{"formula": "La3Te2S", "sg": "No. 164", "case": "(10-10) facet, 11.2 Å film", "xc": "DFT-HSE06", "calculated electronic band gap [eV]": 0.00}
{"formula": "NiCu4Al2", "sg": "No. 160", "case": "palladium substituting for copper (Pd_Cu) (site 1 of 4), 6.25% Pd", "xc": "DFT-PBEsol", "density of states within about 0.4 eV of the Fermi energy [states/eV per atom]": 0.428}
{"formula": "YDS", "sg": "No. 11", "case": "tin substituting for yttrium (Sn_Y), 1 in 8", "xc": "DFT-r2SCAN", "M_tot per cell [μ_B]": 1, "maximum spin magnetic moment on a single atom [μ_B]": 0.216}
{"formula": "MgRu2Ge2", "sg": "No. 127", "case": "gold substituting for ruthenium (Au_Ru), 1 in 12", "xc": "BEEF-vdW", "density of states within about 0.4 eV of the Fermi energy [states/eV per atom]": 0.386}
{"formula": "Ba2TlNbO6", "sg": "R-3", "case": "neutral Nb vacancy, 40-atom cell", "xc": "DFT-PBEsol", "calculated largest gap near EF [eV]": 1.770, "calculated energy gap between occupied and unoccupied states [eV]": 0.000}
{"formula": "HZn2BO4", "sg": "No. 4", "case": "silicon substituting for boron (Si_B), 25% Si", "xc": "DFT-HSE06", "calculated largest gap near EF [eV]": 2.282, "calculated energy gap between occupied and unoccupied states [eV]": 1.861, "M_tot per cell [μ_B]": 1, "maximum spin magnetic moment on a single atom [μ_B]": 0.110, "measured": "undoped HZn2BO4 (P21): band gap = 5.33 eV (powder, 295 K, diffuse reflectance)"}
{"formula": "Ca3InO", "sg": "No. 221", "xc": "DFT-PBEsol", "E_form [eV atom⁻¹]": -1.47}
{"formula": "Zr3AlCN", "sg": "No. 164", "case": "tin substituting for zirconium (Sn_Zr) (next to 3 C), 1 in 18", "xc": "DFT-r2SCAN", "substitution energy E_sub [eV]": 3.58}
{"formula": "Ta2ReS5Se", "sg": "No. 8", "case": "neutral tantalum vacancy (V_Ta), 36-atom cell", "xc": "optB88-vdW", "density of states within about 0.4 eV of the Fermi energy [states/eV per atom]": 0.460}
{"formula": "LaCr6S8", "sg": "No. 148", "case": "selenium substituting for sulfur (Se_S) (3-fold site), 1 in 16", "xc": "DFT-PBEsol", "density of states within about 0.4 eV of the Fermi energy [states/eV per atom]": 0.523}
{"formula": "Ta3Pd", "sg": "No. 65", "case": "(100) facet, 5.2 Å film", "xc": "HSE12s", "calculated electronic band gap [eV]": 0.00}
{"formula": "Cu2CdHg3Ga2Se8", "sg": "C2", "xc": "DFT-HSE06", "remark": "doubtful: it includes the strain energy of another functional's geometry", "CuHg2GaSe4–CuCd2GaSe4 mixing energy (I-42m endmembers as reference) [meV per atom]": -0.010}